PBEsol predicts that cubic perovskite SrFeO3 in Pm-3m (-3% biaxial strain in the (110) plane) has a net magnetic moment of 0.7 μB/atom. Measurements on unstrained SrFeO3 (Pm-3m) find a saturation moment per atom of 0.7 μB (in a saturating field, 4 K, pulsed-field magnetization along [111]).
PBEsol predicts that TiCu3 in P4/mmm (remark: doubtful) has a net magnetic moment of 0.2 μB/atom.
r2SCAN predicts that monoclinic VPb$_2$Cl$_6$ in C2/m has a net magnetic moment of 0.3 μB/atom.
r2SCAN gives cubic Mn$_2$OsSn in F$\bar{4}$3m (lattice fixed to that of Mn$_2$FeSn) a net magnetic moment of 2.0 μB/atom.
MS1 predicts that orthorhombic CaCoAuGe$_2$ in F222 has a net magnetic moment of 0.3 μB/atom.
PBEsol predicts that tetragonal EuC$_2$ in I4/mmm has a net magnetic moment of 2.2 μB/atom. When EuC2 (C2/c) is measured, the saturation moment per atom is 2.233 μB (ceramic, 2.5 K, vibrating sample magnetometry up to 14 T).
r2SCAN predicts that VPt3 in Pm-3m (-1% uniaxial strain along [111]) (remark: doubtful) has a net magnetic moment of 0.3 μB/atom. In experiments on unstrained VPt3 (Cu3Au type, Pm-3m), the saturation moment per atom is 0.0253 μB (atomically ordered).
PBEsol gives rhombohedral CaReF$_6$ in R$\bar{3}$ (-1% biaxial strain parallel to (11$\bar{2}$0)) a net magnetic moment of 0.4 μB/atom.
TASK gives CuMn2InS4 in I-42m a net magnetic moment of 0.0 μB/atom.
r2SCAN+rVV10 predicts that monoclinic CrAu$_5$ in P2/m (remark: not the ground state) has a net magnetic moment of 0.7 μB/atom.
PBEsol+SOC predicts that cubic perovskite BaRuO$_3$ (remark: doubtful) has a net magnetic moment of 0.2 μB/atom. When it is measured, the saturation moment per atom is 0.16 μB (3C cubic perovskite).
MS2 gives orthorhombic WTi$_3$N$_4$ in Pmm2 a net magnetic moment of 0.2 μB/atom.
vdW-DF-cx predicts that rutile VO2 in P42/mnm has a net magnetic moment of 0.3 μB/atom.
LDA predicts that InGaAlVAs4 in Pm (+1.6% uniaxial strain along [100]) has a net magnetic moment of 0.2 μB/atom.
r2SCAN+SOC predicts that tetragonal CoPdCu$_2$N in P4/mmm ((001) plane strained biaxially by -4.5%, remaining dimensions unchanged) has a net magnetic moment of 0.3 μB/atom.
r2SCAN+rVV10 predicts that CrRh4 in I4/m (+1% uniaxial strain along [100]) has a net magnetic moment of 0.3 μB/atom.
rSCAN predicts that cubic Ni$_2$AuAg in Fm$\bar{3}$m (lattice fixed to that of Ni$_2$AuSn) has a net magnetic moment of 0.2 μB/atom.
TASK predicts that rhombohedral LiRuBr$_6$ in R$\bar{3}$ (remark: not the ground state) has a net magnetic moment of 0.4 μB/atom.
LDA predicts that rhombohedral Ni$_3$O$_8$ in R$\bar{3}$ (remark: not the ground state) has a net magnetic moment of 0.0 μB/atom.
r2SCAN predicts that K2CoF2Br2 in C2/m (+2% biaxial strain in the (001) plane) has a net magnetic moment of 0.4 μB/atom.
r2SCAN gives tetragonal ordered FeNi$_2$Mg$_{0.5}$Hg$_{0.5}$N in I4/mmm a net magnetic moment of 0.6 μB/atom.
HISS predicts that VInO2 in R-3m has a net magnetic moment of 0.5 μB/atom.
HSE06 predicts that hexagonal Mn$_2$Ge in P6$_3$/mmc ((0001) plane strained biaxially by +1%, remaining dimensions unchanged) has a net magnetic moment of 2.8 μB/atom.
r2SCAN gives orthorhombic CuO in Pca2$_1$ (lattice fixed to that of SnO) a net magnetic moment of 0.4 μB/atom.
PBEsol+SOC gives orthorhombic CoPt$_2$ in Immm a net magnetic moment of 0.8 μB/atom.
PBEsol+SOC predicts that rhombohedral VS$_2$ in R$\bar{3}$m (+0.8% biaxial strain parallel to (0001)) has a net magnetic moment of 0.1 μB/atom.
HLE17 predicts that triclinic Cs$_3$CuF$_6$ in P$\bar{1}$ (external pressure of 4 GPa) has a net magnetic moment of 0.2 μB/atom.
vdW-DF-cx gives monoclinic Co$_2$Fe in C2/c a net magnetic moment of 1.9 μB/atom.
PBEsol predicts that cubic MnRuNiAl in F$\bar{4}$3m ([001] axis strained by +2.25%, remaining dimensions unchanged) has a net magnetic moment of 1.0 μB/atom.
HISS predicts that Nb5Fe in P4/mmm has a net magnetic moment of 0.0 μB/atom.
MS0 gives cubic Laves phase TaCo$_2$ a net magnetic moment of 0.9 μB/atom.
PBEsol gives trigonal SrRuTeO$_6$ in P312 (external pressure of 5 GPa) a net magnetic moment of 0.2 μB/atom.